cerium(III) carbodiimide (space group C2/m, monoclinic)
functional: r2SCAN
volume: 14.5 Å³ per atom

HfZr9Al2 (space group P4/mmm, tetragonal)
functional: r2SCAN
volume: 21.8 Å³ per atom

Eu5V3O7S6 (space group Pmmn, orthorhombic)
functional: r2SCAN
volume: 15.7 Å³ per atom
experimental value: volume 15.28 Å³/atom (diffraction)

SrZn6Ga4 (space group P-6m2)
functional: r2SCAN
volume: 17.6 Å³ per atom

Ni5V2O8(OH)4 (space group C2/m, monoclinic)
functional: r2SCAN+U
volume: 9.4 Å³ per atom

VCr2Pd9 (space group P4/mmm, tetragonal)
functional: r2SCAN
volume: 14.7 Å³ per atom

Y6AlSe3S2 (space group C2/m)
functional: r2SCAN
volume: 23.6 Å³ per atom

Ca5MgSe6 (space group C2/m, monoclinic)
functional: r2SCAN+rVV10
volume: 24.9 Å³ per atom

Ca2LaRh9 (space group R-3m, rhombohedral)
functional: r2SCAN
volume: 17.5 Å³ per atom

Mg4PdIn (space group I4/mcm, tetragonal)
functional: r2SCAN
volume: 21.3 Å³ per atom

CaCu4Si2 (space group I4/mcm, tetragonal)
functional: r2SCAN
volume: 14.6 Å³ per atom

TlNb3VCl11 (space group Pnma)
functional: r2SCAN+U
volume: 24.1 Å³ per atom
experimental value: volume 23.12 Å³/atom (293 K, diffraction)

C11H12O2 (space group P-1, triclinic)
functional: r2SCAN+rVV10
volume: 8.3 Å³ per atom

CaCu2Si (space group Cmcm, orthorhombic)
functional: r2SCAN
volume: 17.5 Å³ per atom

Rb5LiO2Te (space group P4/mmm, tetragonal)
functional: r2SCAN+rVV10
volume: 32.1 Å³ per atom

SrLaSi4 (space group I-4m2)
functional: r2SCAN
volume: 22.4 Å³ per atom